First-principles data

When β-FeB (Pnma) is calculated with r²SCAN, the magnetic moment per atom is 0.92 Bohr magnetons per atom. Experiment gives it a saturation moment per atom of 0.56 μB (FeB type, bulk magnetic measurements).
When NiPdCoMn(110) surface (Pmm2) (slab thickness = 4.2 Å) is calculated with PBEsol, the magnetic moment per atom is 1.65 Bohr magnetons per atom.
When CuCo(11-20) surface (P-6m2) (slab thickness = 6.1 Å) is calculated with PBEsol, the magnetic moment per atom is 0.87 Bohr magnetons per atom.
We ran PBEsol on NiFeMg2F8 (Immm) and found that its magnetic moment per atom is 0.50 Bohr magnetons per atom.
When VO2(001) surface (Pnma) (slab thickness = 12.6 Å) is calculated with PBEsol, the magnetic moment per atom is 0.33 Bohr magnetons per atom.
We ran r2SCAN+rVV10 on Co(111) surface (Fd-3m) (slab thickness = 13.2 Å) and found that its magnetic moment per atom is 1.89 Bohr magnetons per atom.
When Ti3O5 (Cmcm) is calculated with PBE, the magnetic moment per atom is 0.24 Bohr magnetons per atom.
We ran rev-vdW-DF2 on Mn2P2As3Br3 (P31m) and found that its magnetic moment per atom is 0.87 Bohr magnetons per atom.
We ran PBEsol on CoFeB2 (Pmn21) and found that its magnetic moment per atom is 0.26 Bohr magnetons per atom.
We ran rVV10 on TiVP2Te6 (C2) and found that its magnetic moment per atom is 0.17 Bohr magnetons per atom.
We ran r²SCAN on CuAu-type PtNi(101) surface (slab thickness = 4.3 Å) and found that its magnetic moment per atom is 0.78 Bohr magnetons per atom.
We ran r²SCAN on cubic perovskite SrFeO3 (Pm-3m) and found that its magnetic moment per atom is 0.78 Bohr magnetons per atom. Experiment gives it a saturation moment per atom of 0.7 μB (in a saturating field, 4 K, pulsed-field magnetization along [111]).
We ran PBEsol on VTiO4 (I-4m2) and found that its magnetic moment per atom is 0.16 Bohr magnetons per atom.
We ran PBEsol on Sr2SbVO6 (Fm-3m) and found that its magnetic moment per atom is 0.20 Bohr magnetons per atom.
When NbVO4(100) surface (Imm2) (slab thickness = 7.9 Å) is calculated with HSE06+D3(BJ), the magnetic moment per atom is 0.33 Bohr magnetons per atom.
We ran rSCAN on RuHfCaSrO6 (I-4) and found that its magnetic moment per atom is 0.20 Bohr magnetons per atom.